Computed values

## Pb2Hf2ZrO8 in C2/m, at 20 GPa
DFT-PBEsol results
atomic volume: 13.3 Å³/atom

## Ta4Ni in Fmmm
EAM (force field) results
atomic volume: 16.4 Å³/atom

## AGSe (AgGaSe2) in P42/m
OFR2 results
atomic volume: 29.6 Å³/atom
lab value: AgGaSe2 (I-42d): volume = 24.42 Å³/atom (diffraction)

## Cs2CaV2O7 in I4/mmm
PBE+U results
atomic volume: 15.5 Å³/atom

## MgMoN2 in P63/mmc, +1.5% biaxial strain in the (0001) plane
CHGNet 0.3.0+D3(BJ) (machine-learned potential) results
atomic volume: 9.7 Å³/atom
lab value: unstrained MgMoN2 (P63/mmc): volume = 9.68 Å³/atom (298 K, diffraction)

## Y3PdNiCuSi3 in P-6, +2.4% biaxial strain in the (0001) plane
DFT-HSE06 results
atomic volume: 18.2 Å³/atom

## VSb2S6 in R3
rev-vdW-DF2 results
atomic volume: 22.8 Å³/atom

## SrIr3Zn2 in P6/mmm
SevenNet-0 (machine-learned potential) results
atomic volume: 18.1 Å³/atom

## BaMg2Au2 in I4/mmm
vdW-DF-C09 results
atomic volume: 24.8 Å³/atom

## Pb5SnSe6 in P-3m1, +3% uniaxial strain along [0001]
DFT-r2SCAN results
atomic volume: 29.4 Å³/atom

## YNiCu in Pmma
DFT-r2SCAN results
atomic volume: 17.7 Å³/atom

## stannite CuMn2InSe4
r2SCAN+rVV10 results
atomic volume: 24.3 Å³/atom

## C6H18SSi2 in C2/c, at 2 GPa
HSE06+D3 results
atomic volume: 8.6 Å³/atom
lab value: C6H18SSi2 (C2/c) at ambient pressure: volume = 10.43 Å³/atom (100 K, diffraction)

## TiAu6Sn in C2/m
optPBE-vdW results
atomic volume: 18.9 Å³/atom

## In3Ga4SbAs6 in R3m, +2% biaxial strain in the (0001) plane
DFT-PBEsol results
atomic volume: 26.7 Å³/atom

## NaCdI3 in R-3, -1% biaxial strain in the (0001) plane
DFT-HSE06 results
atomic volume: 36.8 Å³/atom

## CoPt7 in Fm-3m
DFT-PBEsol results
atomic volume: 14.6 Å³/atom

## LiAcFeH6 in P3m1
DFT-HSE06 results
atomic volume: 9.9 Å³/atom

## IrO3 in R-3c
DFT-PBEsol results
atomic volume: 10.6 Å³/atom

## Ti8V3CrIr4 in Pm-3m
PET-OMat-S (machine-learned potential) results
atomic volume: 14.9 Å³/atom

## Ag2ZnGeS2Se2 in Fmm2
DFT-PBEsol results
atomic volume: 22.5 Å³/atom

## CNH6F in R3m
CHGNet 0.3.0+D3(BJ) (machine-learned potential) results
atomic volume: 8.1 Å³/atom

## Ga5P2As3 in I-4m2
GFN1-xTB (tight binding) results
atomic volume: 23.4 Å³/atom

## Hf15Ru in Pm-3m
DFT-r2SCAN results
atomic volume: 21.5 Å³/atom